Calculated properties

WSSe (P-6m2, hexagonal)
functional: HSE06
computed band gap: 1.36 eV
experimental value: WSSe (P3m1): optical gap 1.84 eV (film, 1 layer, photoluminescence band centre)

aluminum nitride (AlN) (F-43m, cubic), -1.6% biaxial strain in the (001) plane
functional: PET-OMAD-S+D3(BJ) (machine-learned potential)
E_strained − E_unstrained: 4.685 meV atom⁻¹
half-trace of the in-plane stress tensor (compression negative): -4.665 GPa

vanadium diselenide (VSe2), sheet
functional: PBE
maximum local spin moment: 0.937 μ_B

SrPbZr2O6 (P4/mmm, tetragonal), on the lattice of SrPbTi2O6
functional: SCAN
remark: doubtful
me*: 0.84 m0

Co2Pt2PdNi (C2/m, monoclinic), at 6 GPa
functional: LDA
D(E) averaged from about 0.2 eV below to about 0.2 eV above EF: 1.131 states/eV per atom
near-EF spin polarization: -52.01 %
maximum local spin moment: 1.840 μ_B

ordered Sn0.5Ge0.5O2 (Cmmm, orthorhombic), -0.75% biaxial strain in the (001) plane
functional: MACE-MPA-0 (machine-learned potential)
volume per atom: 11.0 Å^3/atom

Cu2NiAl (Fm-3m, cubic), on the lattice of Cu2NiSn
functional: r2SCAN+rVV10
D(E) averaged from about 0.2 eV below to about 0.2 eV above EF: 0.451 states/eV per atom
avg. Fermi velocity vF: 7.555 10⁵ m/s
maximum local spin moment: 0.000 μ_B

GeMoS4 (Imma, orthorhombic)
functional: PBEsol
D(E) averaged from about 0.4 eV below to about 0.4 eV above EF: 0.446 states/eV per atom

ordered Ga0.5Al0.5N (P4/mmm, tetragonal), -1% uniaxial strain along [001]
functional: HSE06@PBE
computed minimum direct energy gap: 3.105 eV

ordered Si1.5Ge0.5C (Imm2, orthorhombic), +1.6% uniaxial strain along [100]
functional: PBEsol
maximum first-shell bond length around carbon: 1.944 angstrom
avg. transverse strain εT: -0.319 %

ordered Sn0.5Ge0.5 (F-43m, cubic), +1% uniaxial strain along [111]
functional: PBE
volume per atom: 30.2 Å^3/atom

Cu2ZnSiO4 (P-3m1, trigonal)
functional: PBE
volume per atom: 11.2 Å^3/atom

In2VPO8 (Amm2), +2.4% biaxial strain in the (001) plane
functional: HSEsol
computed minimum direct energy gap: 4.505 eV

Ge3S2Se (P-3m1, trigonal)
functional: PBEsol
bulk modulus: 70 GPa

BiSbS3 (R3m, rhombohedral)
functional: PBEsol
volume per atom: 22.5 Å^3/atom

MnFe2 (P-3m1, trigonal), -0.75% biaxial strain in the (10-10) plane
functional: revTPSS
D(E) averaged from about 0.2 eV below to about 0.2 eV above EF: 1.045 states/eV per atom
avg. Fermi velocity vF: 3.140 10⁵ m/s
near-EF spin polarization: 51.46 %
maximum local spin moment: 2.080 μ_B

Ni3Ag3GaBi (Pmm2, orthorhombic)
functional: PET-OMat-S (machine-learned potential)
GH: 22.93 GPa
isotropic Young's modulus in the Voigt–Reuss–Hill (VRH) scheme: 62.94 GPa

Cs2AgGaCl6 (P-3m1, trigonal), +2.4% uniaxial strain along [0001]
functional: PBE+D3(BJ)
remark: doubtful
hole conductivity effective mass (directional harmonic mean): 4.104 m0

Tb3Ni2Bi2Sb (P6_3/mmc, hexagonal)
functional: PBE
volume per atom: 24.4 Å^3/atom

Sc7CCl12 (R-3), at 8 GPa
functional: PET-OMAD-S (machine-learned potential)
volume per atom: 17.9 Å^3/atom

Na2Br3 (R-3c)
functional: PET-MAD-S 1.6 (machine-learned potential)
volume per atom: 28.2 Å^3/atom

GeHfO4 (Cmmm)
functional: PBEsol
remark: without LO-TO splitting
highest phonon wavenumber at q = 0 (without LO–TO splitting): 800 cm-1

Ge3C (P-4m2)
functional: GFN1-xTB (tight binding)
volume per atom: 18.3 Å^3/atom

ordered WS1.5Se0.5, sheet
functional: HSEsol
remark: doubtful
conduction band minimum below the vacuum level: 3.39 eV

Ti2C (Fd-3m)
functional: PBE
volume per atom: 13.4 Å^3/atom

ordered Sc0.5Ga0.5N (P4/mmm, tetragonal)
functional: PBEsol
E_f: -1.02 eV atom⁻¹

WSiC2 (R3m, rhombohedral)
functional: PET-MAD-S 1.6 (machine-learned potential)
volume per atom: 11.4 Å^3/atom

KLaTi2O6 (Amm2), -0.5% biaxial strain in the (001) plane
functional: PET-OMAD-S (machine-learned potential)
E_strained − E_unstrained: 0.657 meV atom⁻¹
half-trace of the in-plane stress tensor (compression negative): -1.735 GPa

ordered Sn1.5Si1.5P4 (P-6, hexagonal)
functional: PBEsol
volume per atom: 24.6 Å^3/atom

TaNbS5 (Amm2, orthorhombic)
functional: PBE
maximum first-shell bond length around sulfur: 2.565 angstrom

Ni3AgCu2Bi2 (Pmm2, orthorhombic), -2.4% uniaxial strain along [010]
functional: LDA
D(E) averaged from about 0.2 eV below to about 0.2 eV above EF: 0.660 states/eV per atom

Co3NiTe4 (P2/m)
functional: PBE
D(E) averaged from about 0.2 eV below to about 0.2 eV above EF: 0.917 states/eV per atom